DFT results

r2SCAN predicts that Fe6 Hf2 Sc1 (No. 141) has an E$_f$ of -0.23 eV/atom.
r2SCAN+rVV10 predicts that Hf2As4O13F2 (C2) has a mass density of 4.56 g/cm^3, an energy relative to competing phases of 38 meV atom⁻¹ and an E$_{coh}$ of 5.24 eV/atom.
r2SCAN gives Co4 Mg1 Y3 (No. 25) a maximum local moment m$_{max}$ of 1.88 μ_B, a magnetization of 0.44 T, a Fermi-level spin polarization magnitude of 12 % and a ferromagnetic stabilization energy relative to the lowest competing magnetic order of 14 meV per magnetic atom.
PBE gives Hf1 Ta2 V6 (No. 141) a net magnetic moment μ of 0.00 μB per atom.
r2SCAN+rVV10 gives Mn2WO6 (P-31c) an E$_f$ of -2.21 eV/atom.
r2SCAN+rVV10 gives Li$_3$VO$_4$·8H$_2$O (No. 1) an E$_f$ of -1.45 eV/atom.
PBE gives B2 F2 O4 Si1 (No. 122) an average volume per atom of 29.2 Å^3/atom.
r2SCAN+U predicts that F6 Na1 V2 (No. 149) has a mass density of 3.40 g/cm^3 and an energy relative to competing phases of 22 meV atom⁻¹.
r2SCAN+U+rVV10 predicts that FeThI5Br (P-1) has a maximum local moment m$_{max}$ of 3.59 μ_B, a magnetization of 0.00 T and a ferromagnetic stabilization energy relative to the lowest competing magnetic order of -2 meV per magnetic atom.
HSE06 gives K2 Pd1 Se2 (No. 71) a calculated band gap of 1.67 eV.
r2SCAN+D4 gives F4 H3 I1 Si2 (No. 160) an average volume per atom of 19.9 Å^3/atom.
r2SCAN predicts that Li1 O3 P1 (No. 91) has a net magnetic moment μ of 0.00 μB per atom.
r2SCAN+rVV10 predicts that As2 Si1 (No. 147) has an E$_f$ of 0.01 eV/atom. When As2 Si1 (Pbam) is measured, the formation enthalpy is -11.1 kJ/mol (298 K, direct synthesis drop calorimetry).
r2SCAN gives B2 Sc1 Sn1 (No. 156) an E$_f$ of -0.54 eV/atom.
r2SCAN gives Al1 Hf1 Ti2 (No. 123) a mass density of 7.05 g/cm^3, an E$_{coh}$ of 5.07 eV/atom and a density of states at the Fermi energy of 0.95 per eV per atom.
r2SCAN gives Li3AsSe4 (Pmn21) a mass density of 3.55 g/cm^3, an energy relative to competing phases of 15 meV atom⁻¹ and an E$_{coh}$ of 3.05 eV/atom.